Within rev-vdW-DF2, trigonal PtW₃S₅Se₃ [No. 156] is found to have a formation energy of -0.57 eV per atom.
AlBNP [P3m1] was studied in rev-vdW-DF2, where its formation energy equals -0.08 eV per atom.
3R-WS2 [R3m] was studied in LDA (remark: doubtful: it includes the strain energy of another functional's geometry), where its formation energy equals -0.99 eV per atom. Measurements on WS2 (P63/mmc) find a formation enthalpy of -62 kcal/mol (298 K).
Within WC, rhombohedral ZnPd₂Lu₄Mg [No. 166] (remark: doubtful: it includes the strain energy of another functional's geometry) is found to have a formation energy of -0.51 eV per atom.
Rb2LiMnF6 [Fm-3m] was studied in PBEsol, where its formation energy equals -2.73 eV per atom.
rhombohedral Co₉MoTa₂ [No. 160] was studied in MACE-MPA-0 (machine-learned potential), where its formation energy equals -0.16 eV per atom.
hexagonal RhFeGe [No. 189] was studied in SevenNet-l3i5 (machine-learned potential), where its formation energy equals -0.30 eV per atom.
Within RPBE, orthorhombic NbScH₂ [No. 47] (remark: doubtful: it includes the strain energy of another functional's geometry) is found to have a formation energy of -0.24 eV per atom.
Within SevenNet-0 (machine-learned potential), orthorhombic ZnMgF₄ [No. 65] is found to have a formation energy of -2.89 eV per atom.
Within r2SCAN, monoclinic TaHfN [No. 6] is found to have a formation energy of -1.24 eV per atom.
hexagonal ReMo₃S₈ [No. 187] was studied in PBE+D3(BJ), where its formation energy equals -0.86 eV per atom.
Within PBE, orthorhombic CuAuO₄ [No. 38] is found to have a formation energy of 0.16 eV per atom.
SnCsI₂Br perovskite [No. 123] was studied in PBEsol, where its formation energy equals -1.18 eV per atom.
TiTaNb5Ru7 [Amm2] was studied in PBE, where its formation energy equals -0.30 eV per atom.
Within r2SCAN, monoclinic BiAu₂SbS₄ [No. 9] (remark: doubtful: it includes the strain energy of another functional's geometry) is found to have a formation energy of -0.21 eV per atom.
orthorhombic Al₂GaBN₄ [No. 25] was studied in LDA (remark: doubtful: it includes the strain energy of another functional's geometry), where its formation energy equals -0.71 eV per atom.
Within LDA, trigonal GaTlSeTe [No. 164] is found to have a formation energy of -0.21 eV per atom.
Within LDA, trigonal GaAlAu₂SSe₃ [No. 156] (remark: doubtful: it includes the strain energy of another functional's geometry) is found to have a formation energy of -0.18 eV per atom.
Within PBEsol, delta-WN [No. 187] is found to have a formation energy of -0.32 eV per atom. When it is measured, the formation enthalpy is -24.5 kJ/mol (δ, WC-type, 298 K).
orthorhombic Ta₂O₅ [No. 55] was studied in PBE, where its formation energy equals -2.80 eV per atom. In experiments on Ta2O5 (β), the formation enthalpy is -489 kcal/mol (powder, 298.15 K, combustion bomb calorimetry).
Within MACE-MPA-0 (machine-learned potential), hexagonal GaCuS₂ [No. 194] is found to have a formation energy of -0.39 eV per atom.
Within PBE, monoclinic VNbTa₂O₁₀ [No. 6] (remark: doubtful: it includes the strain energy of another functional's geometry) is found to have a formation energy of -2.61 eV per atom.
hexagonal Li₈GeO₆ [No. 185] was studied in MACE-MPA-0 (machine-learned potential), where its formation energy equals -2.04 eV per atom.
RhCuAl2 [C2/m] was studied in PET-OMat-S (machine-learned potential), where its formation energy equals -0.46 eV per atom.
Within vdW-DF-cx, KTaO3 [Pm-3m] (started as P4/mbm) (remark: doubtful: it includes the strain energy of another functional's geometry) is found to have a formation energy of -2.84 eV per atom. As measured, it has a formation enthalpy of -1408 kJ/mol (perovskite, powder, calorimetry).
orthorhombic WTiO₅ [No. 38] was studied in PBE (remark: doubtful: it includes the strain energy of another functional's geometry), where its formation energy equals -2.41 eV per atom.
Within LDA, cubic Ca₃Na₂Te₄ [No. 215] is found to have a formation energy of -1.17 eV per atom.
Within PBE, monoclinic Sr₄AsNbO₈ [No. 12] is found to have a formation energy of -2.50 eV per atom.
orthorhombic Sn₂YKO₆ [No. 38] was studied in r2SCAN, where its formation energy equals -2.33 eV per atom.
Within PBEsol, β-Si3N4 [P63/m] (started as P63) is found to have a formation energy of -1.26 eV per atom. In the lab, it shows a formation enthalpy of -828 kJ/mol (powder, 298.15 K, fluorine combustion calorimetry).
Within LDA, rhombohedral BiSb₃Se₆ [No. 160] is found to have a formation energy of -0.28 eV per atom.
rhombohedral NbSiC₂ [No. 160] was studied in PET-OMat-S (machine-learned potential), where its formation energy equals 0.13 eV per atom.